Calculated properties

LaRu4P12 (space group Im-3, no. 204)
functional: optB88-vdW
length of lattice vector a: 8.144 Å
lab value: a = 8.06 Å (filled skutterudite, high-pressure synthesis)

AuSe (space group C2/m, no. 12)
functional: r2SCANh
length of lattice vector a: 8.936 Å
b: 3.677 Å
c-axis lattice parameter: 6.338 Å
angle between the a and c axes: 103.88 °
lab value: a = 8.363 Å (powder X-ray diffraction, on the paper's own axes)

B2 ScPt (space group Pm-3m, no. 221)
functional: revTPSS
length of lattice vector a: 3.268 Å
lab value: a = 3.268 Å

Fe2B2O5 (space group P-1)
functional: GGA-PBEsol
length of lattice vector a: 3.061 Å
b: 6.479 Å
c-axis lattice parameter: 8.823 Å
unit-cell parameter α: 102.71 °
angle between the a and c axes: 88.26 °
unit-cell parameter γ: 94.38 °
lab value: a = 3.239, b = 6.168, c = 9.387 Å (single crystal, single-crystal X-ray diffraction, on the paper's own axes)

Re2C (space group P63/mmc, no. 194)
functional: revTPSS
length of lattice vector a: 2.833 Å
c-axis lattice parameter: 9.830 Å
lab value: a = 2.842, c = 9.858 Å (powder XRD)

Heusler Ru2TiSn (space group Fm-3m)
functional: r2SCAN+D3
length of lattice vector a: 6.224 Å

wurtzite MgTe (space group P63mc)
functional: r2SCAN+rVV10
length of lattice vector a: 4.559 Å
c-axis lattice parameter: 7.426 Å
lab value: a = 4.54, c = 7.39 Å (wurtzite, 298 K)

Pd2ZrGa (space group Fm-3m, no. 225)
functional: r2SCAN+D3
length of lattice vector a: 6.376 Å
lab value: a = 6.375 Å (polycrystal, powder XRD)

CsB3O5 (space group P212121, no. 19)
functional: B3LYP
length of lattice vector a: 6.093 Å
b: 8.535 Å
c-axis lattice parameter: 10.055 Å
lab value: a = 6.18, b = 8.48, c = 9.17 Å (diffraction, on the paper's own axes)

ErBiW2O9 (space group Pnma)
functional: MS2
length of lattice vector a: 31.857 Å
b: 5.618 Å
c-axis lattice parameter: 3.917 Å
lab value: a = 32.112, b = 5.64, c = 3.958 Å (293 K, diffraction, on the paper's own axes)

olivine-type Mg2GeSe4
functional: HSE06 hybrid DFT
length of lattice vector a: 13.520 Å
b: 7.865 Å
c-axis lattice parameter: 6.329 Å

RbAg2SbS4 (space group P3221, no. 154)
functional: r2SCAN meta-GGA
length of lattice vector a: 6.667 Å
c-axis lattice parameter: 16.760 Å
lab value: a = 6.63, c = 16.7 Å (crystal structure determination)